Simulation summary

[WC] Sr2ScRuO6 in No. 225 (remark: not the ground state): density of states within about 0.2 eV of the Fermi energy = 0.329 states/eV per atom, spin polarisation near the Fermi level = 25.51 %, largest local spin magnetic moment μ_spin = 1.464 Bohr magnetons [experiment: Sr2ScRuO6 (P21/c): ordered moment 1.97 μB (for Ru, 3 K, neutron powder diffraction)]